DFT results

Within r2SCAN, AgTi4C3 [P63/mmc, no. 194] is found to have a surface energy of the lowest termination of the easiest face at the C-rich limit of 0.75 J/m² and a work function of the lowest termination of the easiest face at the C-rich limit of 3.34 eV. CCPSe [C2/c, no. 15] was studied in r2SCAN+rVV10, where its barrier to sliding equals 1.21 meV/Å² and its barrier to sliding, at the harder gap if there are two equals 1.21 meV/Å². CoMn2 [I4/mmm, no. 139] was studied in r2SCAN, where its bulk modulus equals 122 GPa. RbBa7Ta16O48 [P-31m] was studied in r2SCANh, where its formation energy equals -3.2 eV per atom. Zr3Rh [I-42m] was studied in r2SCAN, where its shear modulus equals 18 GPa and its Young's modulus equals 50 GPa. Within DD-r2SCANH with spin-orbit coupling, ordered AlSb0.5P0.5 [P-4m2, no. 115] is found to have an excess of the least direct gap over the band gap by DD-r2SCANH of 0.01 eV. Cr3Nb3N [Fd-3m, no. 227] was studied in r2SCAN+rVV10, where its density equals 7.98 g/cm³, its energy above competing phases equals 100 meV/atom, its cohesive energy equals 5.57 eV/atom and its states at Fermi level equals 0.69 per eV per atom. Within r2SCAN+rVV10, P2Te4O13 [P21/c, no. 14] is found to have a volume of 14 Å³ per atom. Experimentally, it has a volume of 13.76 Å³/atom (diffraction). GaNiHf4 [P4/mcc, no. 124] was studied in r2SCAN, where its formation energy equals -0.4 eV per atom. Within r2SCAN, Mo3Ba4O10 [I4/mmm, no. 139] is found to have a formation energy of -2.7 eV per atom. Within r2SCAN, the (10-17) surface of Hf2Ta2C3 [R-3m] is found to have an adsorption energy of whole H2 in r2SCAN of -0.24 eV. Within r2SCAN, HfTaN3 [Pnma] is found to have a shear modulus of 129 GPa and a Young's modulus of 335 GPa.